First-principles data

LiCuVO4 (space group Imma) / r²SCAN+U / largest magnetic moment from the spin density integrated over an atomic sphere 0.71 μB / stabilization energy of the best altermagnetic state over the best competing magnetic state -8.5 meV per magnetic atom [observed: ordered moment 0.31 μB (orthorhombically distorted inverse spinel, single crystal, for Cu, elastic neutron diffraction)]
Fr2KAgF6 (space group Fm-3m) / DFT (r2SCAN) / largest magnetic moment from the spin density integrated over an atomic sphere 0.96 μB
FeLa6As2 (space group P-62m, hexagonal) / r²SCAN+rVV10 / largest magnetic moment from the spin density integrated over an atomic sphere 2.62 μB
NiGdGe (space group Pnma, orthorhombic) / DFT (r2SCAN) / largest magnetic moment from the spin density integrated over an atomic sphere 7.07 μB / stabilization energy of the best altermagnetic state over the best competing magnetic state -6.0 meV per magnetic atom
NiTl2Li2F6 (space group R-3m, rhombohedral) / r²SCAN+U / largest magnetic moment from the spin density integrated over an atomic sphere 1.76 μB
Co2FeLa (space group R-3m, rhombohedral) / DFT (r2SCAN) / largest magnetic moment from the spin density integrated over an atomic sphere 2.65 μB
Ir5Rh4Cr4 (space group I4/m, tetragonal) / DFT (r2SCAN) / largest magnetic moment from the spin density integrated over an atomic sphere 2.61 μB / stabilization energy of the best altermagnetic state over the best competing magnetic state -203 meV per magnetic atom
In2U3Se6 (space group C2/m) / r²SCAN+rVV10 / largest magnetic moment from the spin density integrated over an atomic sphere 2.43 μB
IrCuCa2O6 (space group P-1, triclinic) / r²SCAN+U / largest magnetic moment from the spin density integrated over an atomic sphere 1.07 μB
Sc8MgZr2 (space group C2/m) / DFT (r2SCAN) / largest magnetic moment from the spin density integrated over an atomic sphere 0.54 μB
GaVTi2 (space group P4/mmm, tetragonal) / DFT (r2SCAN) / largest magnetic moment from the spin density integrated over an atomic sphere 1.61 μB
Bi2IrTi6 (space group P-62m, hexagonal) / DFT (r2SCAN) / largest magnetic moment from the spin density integrated over an atomic sphere 0.74 μB
Pd3FeAs2 (space group C2/m, monoclinic) / DFT (r2SCAN) / largest magnetic moment from the spin density integrated over an atomic sphere 2.16 μB
ordered Zr0.5Ti0.5I3 (space group C2/m, monoclinic) / r²SCAN+U+rVV10 / largest magnetic moment from the spin density integrated over an atomic sphere 1.48 μB
In2Pd5Mn (space group Fmmm, orthorhombic) / DFT (r2SCAN) / largest magnetic moment from the spin density integrated over an atomic sphere 4.29 μB
Y2FeAu (space group P4/mmm) / DFT (r2SCAN) / largest magnetic moment from the spin density integrated over an atomic sphere 2.75 μB
PdLaF6 (space group Fm-3m, cubic) / DFT (r2SCAN) / largest magnetic moment from the spin density integrated over an atomic sphere 0.63 μB
CrCa2AsO6 (space group P21/m, monoclinic) / r²SCAN+U / largest magnetic moment from the spin density integrated over an atomic sphere 2.33 μB / average spin splitting within 1 eV below the valence band maximum 0.010 eV / average spin splitting within 1 eV above the conduction band minimum 0.017 eV / stabilization energy of the best altermagnetic state over the best competing magnetic state 2.1 meV per magnetic atom
ZrCoIrGa (space group F-43m) / DFT (r2SCAN) / largest magnetic moment from the spin density integrated over an atomic sphere 1.51 μB
InTi5S8 (space group C2/m) / DFT (r2SCAN) / largest magnetic moment from the spin density integrated over an atomic sphere 0.56 μB
RhMn2Sc3Ge3 (space group Amm2, orthorhombic) / DFT (r2SCAN) / largest magnetic moment from the spin density integrated over an atomic sphere 3.64 μB / stabilization energy of the best altermagnetic state over the best competing magnetic state -29 meV per magnetic atom
ZrCr5P3 (space group P21/m) / DFT (r2SCAN) / largest magnetic moment from the spin density integrated over an atomic sphere 2.53 μB
PbPd2Gd2 (space group P4/mbm, tetragonal) / DFT (r2SCAN) / largest magnetic moment from the spin density integrated over an atomic sphere 7.07 μB / stabilization energy of the best altermagnetic state over the best competing magnetic state -9.0 meV per magnetic atom
Ti2Sr2As2OF2 (space group I4/mmm, tetragonal) / DFT (r2SCAN) / largest magnetic moment from the spin density integrated over an atomic sphere 0.46 μB